| crystal | symmetry | case | functional | result | experiment |
|---|---|---|---|---|---|
| CuPt-ordered InAlP2 | R3m, No. 160 | - | RS-DDH | calculated band gap 1.97 eV | Al0.5In0.5P (alloy, F-43m): smallest direct gap 2.69 eV (film, 5 K) |
| TiAs | P-6m2, No. 187 | (0001) biaxial strain, ε = -1% | WC | density of states within about 0.2 eV of the Fermi level 0.687 states/eV per atom; mean Fermi velocity 2.654 10⁵ m/s; spin polarisation near the Fermi level -11.74 %; largest spin moment on one atom 0.490 μB | - |